First-principles data

At the DFT-r2SCAN level, YRuO₄ in P2/c shows a max. atomic moment of 1.34 μB, a saturation magnetisation μ_0M_s of 0.00 T and an energy of the lowest non-ferromagnetic order relative to the ferromagnetic state of -159.2 meV per magnetic atom.
According to r²SCAN+U, Li₂FeCrO₄ in P2/c has a max. atomic moment of 3.98 μB, a saturation magnetisation μ_0M_s of 0.00 T and an energy of the lowest non-ferromagnetic order relative to the ferromagnetic state of -26 meV per magnetic atom.
At the r²SCAN+U level, MnCrF6 in P-1 shows a max. atomic moment of 3.35 μB, a saturation magnetisation μ_0M_s of 0.00 T and an energy of the lowest non-ferromagnetic order relative to the ferromagnetic state of -4 meV per magnetic atom.
At the DFT-r2SCAN level, copper iron disulfide (CuFeS₂) in Pna2₁ shows a max. atomic moment of 3.35 μB, a saturation magnetisation μ_0M_s of 0.00 T and an energy of the lowest non-ferromagnetic order relative to the ferromagnetic state of -422 meV per magnetic atom. In experiments on CuFeS2 (chalcopyrite, tetragonal, I-42d), the ordered moment is 3.85 μB (for Fe, powder neutron diffraction).
According to r²SCAN+U, Ti₉O₁₁ in P1 has a max. atomic moment of 1.16 μB and a saturation magnetisation μ_0M_s of 0.11 T.
At the r²SCAN+U level, Mn₃GeO₅ in C222 shows a max. atomic moment of 4.03 μB, a saturation magnetisation μ_0M_s of 0.00 T and an energy of the lowest non-ferromagnetic order relative to the ferromagnetic state of -139 meV per magnetic atom.
At the r²SCAN+rVV10 level, Pb₄CuO₅ in P4 shows a max. atomic moment of 0.59 μB, a saturation magnetisation μ_0M_s of 0.00 T and an energy of the lowest non-ferromagnetic order relative to the ferromagnetic state of -23 meV per magnetic atom.
According to r²SCAN+U, SrMoF₆ in Fm3̄m has a max. atomic moment of 1.10 μB, a saturation magnetisation μ_0M_s of 0.00 T and an energy of the lowest non-ferromagnetic order relative to the ferromagnetic state of -1 meV per magnetic atom.
According to HSE06+D3, TiSiSe₃ in R3̄ has a max. atomic moment of 0.82 μB, a saturation magnetisation μ_0M_s of 0.00 T and an energy of the lowest non-ferromagnetic order relative to the ferromagnetic state of -9 meV per magnetic atom.
According to DFT-HSE06, vanadium(IV) oxide(M1) has a max. atomic moment of 0.77 μB, a saturation magnetisation μ_0M_s of 0.39 T and an energy of the lowest non-ferromagnetic order relative to the ferromagnetic state of 9 meV per magnetic atom.
At the r²SCAN+U level, ZnMn₃O₆ in R3 shows a max. atomic moment of 4.04 μB, a saturation magnetisation μ_0M_s of 0.00 T and an energy of the lowest non-ferromagnetic order relative to the ferromagnetic state of -3 meV per magnetic atom.
According to r²SCAN+U, La₂NiO₃F₂ in Cccm has a max. atomic moment of 1.67 μB, a saturation magnetisation μ_0M_s of 0.00 T and an energy of the lowest non-ferromagnetic order relative to the ferromagnetic state of -81 meV per magnetic atom.
At the DFT-r2SCAN level, Ti3Ru3AlGe2 in P-62m shows a max. atomic moment of 0.22 μB, a saturation magnetisation μ_0M_s of 0.00 T, an absolute spin polarisation at the Fermi level of 0.0 % and an energy of the lowest non-ferromagnetic order relative to the ferromagnetic state of -1 meV per magnetic atom.
According to DFT-r2SCAN, ScFeGa5 in P4/mmm has a max. atomic moment of 1.98 μB, a saturation magnetisation μ_0M_s of 0.00 T, an absolute spin polarisation at the Fermi level of 0.0 % and an energy of the lowest non-ferromagnetic order relative to the ferromagnetic state of -202.4 meV per magnetic atom.
According to DFT-r2SCAN, TiVC₂ in P6₃/mmc has a max. atomic moment of 0.45 μB, a saturation magnetisation μ_0M_s of 0.19 T, an absolute spin polarisation at the Fermi level of 37 % and an energy of the lowest non-ferromagnetic order relative to the ferromagnetic state of 5 meV per magnetic atom.
At the r²SCAN+U level, TlMn₂F₅ in Cmmm shows a max. atomic moment of 4.21 μB, a saturation magnetisation μ_0M_s of 0.00 T and an energy of the lowest non-ferromagnetic order relative to the ferromagnetic state of -20 meV per magnetic atom.
At the r²SCAN+U+rVV10 level, VICl in P213 shows a max. atomic moment of 2.58 μB, a saturation magnetisation μ_0M_s of 0.48 T and an energy of the lowest non-ferromagnetic order relative to the ferromagnetic state of 6.5 meV per magnetic atom.
At the DFT-r2SCAN level, Co₂PdBe₂ in I4/mmm (remark: the magnetic order is undecided) shows a max. atomic moment of 1.73 μB, a saturation magnetisation μ_0M_s of 0.70 T, an absolute spin polarisation at the Fermi level of 58 % and an energy of the lowest non-ferromagnetic order relative to the ferromagnetic state of 1 meV per magnetic atom.
According to r²SCAN+rVV10, K₄CoNiP₄ in C2/m has a max. atomic moment of 0.99 μB, a saturation magnetisation μ_0M_s of 0.00 T and an energy of the lowest non-ferromagnetic order relative to the ferromagnetic state of -37.8 meV per magnetic atom.
At the r²SCAN+rVV10 level, CrNb₃S₆ in P6₃22 shows a max. atomic moment of 2.78 μB, a saturation magnetisation μ_0M_s of 0.20 T, an absolute spin polarisation at the Fermi level of 89 % and an energy of the lowest non-ferromagnetic order relative to the ferromagnetic state of 17 meV per magnetic atom. When it is measured, the net moment is 0.29 μB/atom (give or take 0.1, with its helix polarised by a field, at a low temperature, by magnetometry, on a single crystal).
According to DFT-r2SCAN, YFe₄B₄ in P4₂/n has a max. atomic moment of 1.73 μB, a saturation magnetisation μ_0M_s of 0.00 T, an absolute spin polarisation at the Fermi level of 0.0 % and an energy of the lowest non-ferromagnetic order relative to the ferromagnetic state of -90 meV per magnetic atom.
According to DFT-r2SCAN, Mn₂Rh₄AlSi in P4/mmm has a max. atomic moment of 3.83 μB, a saturation magnetisation μ_0M_s of 1.00 T, an absolute spin polarisation at the Fermi level of 53 % and an energy of the lowest non-ferromagnetic order relative to the ferromagnetic state of 104 meV per magnetic atom.
According to DFT-r2SCAN, Y3Co3Sb4 in Fdd2 has a max. atomic moment of 1.50 μB, a saturation magnetisation μ_0M_s of 0.00 T, an absolute spin polarisation at the Fermi level of 0.0 % and an energy of the lowest non-ferromagnetic order relative to the ferromagnetic state of -55 meV per magnetic atom.
According to r²SCAN+U, KFe₄Nb₃O₁₂ in P1 has a max. atomic moment of 3.35 μB, a saturation magnetisation μ_0M_s of 0.00 T and an energy of the lowest non-ferromagnetic order relative to the ferromagnetic state of -53 meV per magnetic atom.